DFT results

Al4PAs3 (Amm2, No. 38) by SevenNet-0 (machine-learned potential) => volume 22.8 Å³ per atom
Sn5Sb (Cm, No. 8), +3.38% shear strain between [010] and [100] by PET-OMAD-S (machine-learned potential) => energy relative to the unstrained cell 1.402 meV/atom, shear stress 0.506 GPa
TaNbSi2 (R-3m), at 20 GPa by DFT-PBE => density of states within about 0.2 eV of the Fermi level 0.593 states/eV per atom
MgCaOS (Pm, No. 6), Pm order with 67% unlike pairs by DFT-PBEsol (remark: doubtful: the cells may differ in a second way, such as a distortion that only some of them made, so their differences needn't come from the stated change) => volume 17.2 Å³ per atom
BiNaS2 (Cccm, No. 66) by HSE06@PBE => computed band gap 1.35 eV [expt.: BiNaS2 (alloy, Fm-3m): band gap 1.4 eV (nanostructure, optical absorption)]
ZnCdMg2S4 (P4mm, No. 99), at 1.5 GPa by PET-OMAD-S (machine-learned potential) => volume 17.4 Å³ per atom
CuEuP2 (Pnma, No. 62) by PBE+U => lattice constant a 20.99 Å, lattice constant b 3.752 Å, lattice constant c 3.929 Å
Zn9Cd (Amm2, No. 38), +0.75% biaxial strain in the (001) plane by DFT-PBEsol (remark: doubtful: the k-mesh, or the interpolation on it, may be too coarse) => density of states within about 0.2 eV of the Fermi level 0.253 states/eV per atom
SnPbPt10Si2 (Pmmm, No. 47) by PET-OMAD-S (machine-learned potential) => lowest optical phonon at the zone centre (negative if imaginary) 55.27 cm⁻¹
Al2BiLaO6 (R32, No. 155), +3.38% shear strain between [1-100] and [0001] by MACE-MPA-0+D3(BJ) (machine-learned potential) (remark: doubtful: the cells may differ in a second way, such as a distortion that only some of them made, so their differences needn't come from the stated change) => energy relative to the unstrained cell 0.744 meV/atom, shear stress 2.549 GPa
Ga3AlN4 (Cm), Cm order with 42% unlike pairs by PBE0@PBE => computed band gap 4.00 eV [expt.: Al0.25Ga0.75N (alloy): optical gap 4.2 eV (film, nanostructure, 10 K, approximate absorption edge, waveguide layer in GaN quantum dot heterostructure, photoluminescence excitation)]
W2CSi (R-3m, No. 166), at 4.5 GPa by DFT-r2SCAN => change in volume -1.595 %